We ran r2SCAN on SnGe2Si5 (space group Pmm2, #25) and found that its calculated band gap is 0.5 eV.
When SrMgIn2Zn2 (space group P-3m1, #164) is calculated with HSE03, the D(E) averaged from about 0.2 eV below to about 0.2 eV above E_F is 0.355 states/eV per atom.
We ran r2SCAN on PdPtCl6 (space group R-3, #148) and found that its formation energy is -0.5 eV atom⁻¹.
We ran optB88-vdW on Ga4PSb3 (space group Cm) (-1.6% biaxial strain in the (001) plane) and found that its D(E) averaged from about 0.2 eV below to about 0.2 eV above E_F is 0.035 states/eV per atom.
When PbGeTe4 (space group I422) (+1% biaxial strain in the (001) plane, other dimensions held) is calculated with r2SCAN (remark: without LO-TO splitting), the highest optical phonon frequency at Γ is 174 cm⁻¹.
When PtFe2Pd (space group P4/mmm, #123) is calculated with PBEsol, the V/N is 13 Å³/atom.
We ran revTPSS on MgZn2SeTe2 (space group P3m1) (+2.4% uniaxial strain along [0001]) and found that its calculated band gap is 0.7 eV.
When In3Ga4NAs6 (space group Cm, #8) is calculated with r2SCAN, the mean bond length between the N site and its 4 nearest neighbours is 2.197 angstrom.
We ran LDA on Re3S3SeTe2 (space group Cm, #8) and found that its total magnetic moment per atom is 0.0 Bohr magnetons per atom.
When MoPt3 (space group Pmmn, #59) ((100)-plane biaxial strain: +0.8%) is calculated with MEAM (force field), the V/N is 15 Å³/atom.
We ran LAK on La2Pd2GaAs (space group P-6m2, #187) (remark: doubtful: it includes the strain energy of another functional's geometry) and found that its formation energy is -1.0 eV atom⁻¹.
We ran PBEsol on CsRbAg2S2 (space group P4mm, #99) and found that its B_0 is 25 GPa.
We ran PBEsol on Be2Cd3STe4 (space group Imm2, #44) (2 GPa) and found that its softest optical mode frequency at q = 0 (negative if unstable) is 24.76 cm⁻¹.
We ran PBEsol on Ag2Ga3 (space group P-3m1, #164) and found that its V/N is 18 Å³/atom.
When CsVCl6 (space group R-3) is calculated with DD-PBE0, the calculated band gap is 2.6 eV.
We ran r2SCAN on Rb2SCl4IBr (space group I4mm, #107) and found that its formation energy is -1.1 eV atom⁻¹.
We ran PET-OMAD-S+D3(BJ) (machine-learned potential) on MgHgZn2Se4 (space group P-4m2, #115) and found that its formation energy is -0.6 eV atom⁻¹.
When C40 CrSi2 (space group P6_222, #180) (-3% (0001) biaxial strain, out-of-plane dimension fixed) is calculated with PET-MAD-S 1.6 (machine-learned potential), the softest optical mode frequency at q = 0 (negative if unstable) is 216.5 cm⁻¹.
When Si2N2O (space group Cmc21) (+4.5% biaxial strain in the (001) plane) is calculated with B1WC, the calculated E_g (direct) is 5.847 eV.
We ran LDA on η-Mn3N2 and found that its calculated band gap is 0.0 eV.
We ran r²SCAN+D3(BJ) on MgAlInSe4 (space group Imma, #74) and found that its mean high-frequency relative permittivity is 6.541 and its mean long-wavelength refractive index is 2.558.
When hexagonal FeGe (space group P6/mmm) (-3.6% uniaxial strain along [1-100]) is calculated with PBEsol, the V/N is 14 Å³/atom. As measured, unstrained FeGe (P213) has a volume of 12.89 Å³/atom (diffraction).
We ran PET-OMat-S (machine-learned potential) on BaSr2ZrAl2O9 (space group P-3m1, #164) (+1% (0001) biaxial strain, out-of-plane dimension fixed) and found that its ΔE vs. the undeformed cell is 2.580 meV/atom and its half-trace of the in-plane stress tensor (compression negative) is 3.197 GPa.
We ran HSE06 on AuCdGaTe3 (space group Cm, #8) and found that its calculated E_g (direct) is 0.204 eV.